| Compound | Space group | Case | experiment | Theory | Remark | Result |
|---|---|---|---|---|---|---|
| rhombohedral GeSi4 | R3m | -2.25% uniaxial strain along [11-20] | Si0.8Ge0.2 (alloy, amorphous): optical gap 1.62 eV (film, hydrogenated (a-Si1-xGex:H), glow discharge) | GFN1-xTB (tight binding) | doubtful: the gap is so narrow that the bands may be crossed or inverted | calculated band gap 0.07 eV |
| orthorhombic WNbSi2 | Immm | - | - | PBE | - | density of states within about 0.2 eV of the Fermi level 0.552 states/eV per atom; mean Fermi velocity 6.845 10⁵ m/s |
| orthorhombic Li2BaSi4 | Ima2 | - | - | PET-OMat-S (machine-learned potential) | - | lowest optical phonon at the zone centre (negative if imaginary) -43.53 cm⁻¹ |
| Cs5Cl3Br2 | Cmmm | - | - | PBEsol | - | longest distance from Cl to its first shell of neighbours 3.596 Å |
| cubic Gd3CSb | Pm-3m | +6.75% shear strain between [110] and [001] | - | LDA (VWN) | doubtful | density of states within about 0.2 eV of the Fermi level 1.038 states/eV per atom; spin polarisation near the Fermi level -38.52 % |
| SnSi3Ge4 | P3m1 | - | - | PBEsol | - | energy of formation 0.08 eV/atom |
| corundum-type gallium(III) oxide | - | +1.5% uniaxial strain along [1-100] | unstrained Ga2O3 (C2/m): volume 10.44 Å³/atom (273 K, diffraction) | PBEsol | - | volume 9.8 Å³/atom |
| rhombohedral KLiTa2Se6 | R3 | - | - | PBEsol | - | volume 23.6 Å³/atom |
| C15 TaV2 | Fd-3m | +3.6% biaxial strain in the (001) plane | - | PET-OMAD-S (machine-learned potential) | - | lowest optical phonon at the zone centre (negative if imaginary) 133.2 cm⁻¹ |
| tetragonal BaCaHf2O6 | P4/mmm | - | - | SCAN | doubtful: it includes the strain energy of another functional's geometry | energy of formation -3.68 eV/atom |
| triclinic tetrasodium orthosilicate | P-1 | - | - | HSE06 | - | calculated smallest direct gap 4.878 eV |
| hexagonal Cd2Bi | P6/mmm | - | - | PET-OMAD-S (machine-learned potential) | - | shear modulus (Hill average) 6.31 GPa; Young's modulus (Hill average) 18.24 GPa; elastic constant C11 77.77 GPa; elastic constant C12 64.05 GPa; elastic constant C13 41.41 GPa; elastic constant C33 65.69 GPa |
| VFe2Al | Fm-3m | -4.5% uniaxial strain along [001] | - | PBE | - | lowest optical phonon at the zone centre (negative if imaginary) 230.7 cm⁻¹ |
| cubic Lu2CoTiO6 | Fm-3m | - | - | r2SCAN | doubtful: it includes the strain energy of another functional's geometry | energy of formation -2.73 eV/atom |
| In2GaAlP4 | R3m | +1.2% uniaxial strain along [11-20] | - | PBE | - | volume 23.7 Å³/atom |
| monoclinic PbCd3Se2Te2 | Pm | - | - | LDA | doubtful | hole mass (harmonic mean over directions) 1.257 m_e |
| Sb4Se3Te3 | - | ultrathin sheet, +0.75% uniaxial strain along a shortest lattice vector | - | PBE | - | electron affinity 4.70 eV |
| chalcopyrite silver indium telluride | - | - | volume 33.02 Å³/atom (diffraction) | PBEsol | - | volume 32.8 Å³/atom |
| CdHg2Zn2S5 | Imm2 | - | - | LDA | - | hole mass (harmonic mean over directions) 0.175 m_e |
| monoclinic scandium aluminate | C2/m | -3% uniaxial strain along [010], other dimensions held | - | PBE | - | energy relative to the unstrained cell 11.17 meV/atom; uniaxial stress, positive in tension -11.19 GPa |
| Ti2PtPdSi4 | Pm | -1% uniaxial strain along [010] | - | PBE | - | density of states within about 0.2 eV of the Fermi level 0.438 states/eV per atom; energy relative to the unstrained cell 0.328 meV/atom; uniaxial stress, positive in tension -0.699 GPa |
| monoclinic Ta2PdS6 | C2/m | - | volume 19.25 Å³/atom (diffraction) | rev-vdW-DF2 | - | volume 19.2 Å³/atom |
| tetragonal CoNi3Si8 | I4/mmm | - | - | SevenNet-l3i5 (machine-learned potential) | - | volume 13.2 Å³/atom |
| orthorhombic LiSi2C4 | Amm2 | - | - | PET-OMAD-S (machine-learned potential) | - | energy of formation 0.39 eV/atom |
| Ge5C3 | P-43m | on the lattice of Si5C3 | - | LDA | - | density of states within about 0.2 eV of the Fermi level 0.041 states/eV per atom; shear modulus (Hill average) 125.0 GPa; Young's modulus (Hill average) 318.6 GPa; elastic constant C11 354.3 GPa; elastic constant C12 175.8 GPa; elastic constant C44 156.6 GPa |
| orthorhombic ScBN2 | Amm2 | on the lattice of AlBN2 | - | LDA | - | density of states within about 0.2 eV of the Fermi level 0.146 states/eV per atom |
| YSi2 | P6/mmm | +1% biaxial strain in the (0001) plane | unstrained YSi2 (P6/mmm): a = 3.83, c = 4.14 Å (diffraction); unstrained YSi2 (hexagonal, P6/mmm): density 4.265 g/cm³ (X-ray) | PBEsol | - | lattice constant a 4.110 Å; lattice constant c 3.862 Å; density 4.263 g/cm³; mean distance to the nearest neighbour 2.602 Å; shortest distance from Y to its first shell of neighbours 3.059 Å; longest distance from Y to its first shell of neighbours 3.059 Å |
| Mg5Se2Te3 | C2/m | +2.25% shear strain between [100] and [010] | - | SCAN | - | calculated band gap 1.26 eV |
| trigonal Sr2H3I | P-3m1 | -1% uniaxial strain along [1-100] | - | PBE | - | volume 20.0 Å³/atom |
| monoclinic Nb3TiO8 | C2/m | -1.5% biaxial strain in the (001) plane | - | PBE | - | calculated band gap 0.00 eV |
| TiS3 | P21/m | +1.5% biaxial strain in the (001) plane | unstrained TiS3 (P21/m): hole mass 0.95 m_e (along b, nano-ARPES) | LDA | doubtful: the gap is so narrow that the bands may be inverted | hole mass (harmonic mean over directions) 0.690 m_e |
| hexagonal lithium antimonide | P63/mmc | - | Li3Sb (Fm-3m): smallest direct gap 3.1 eV (film, optical) | HSE06@PBE | - | calculated smallest direct gap 2.475 eV |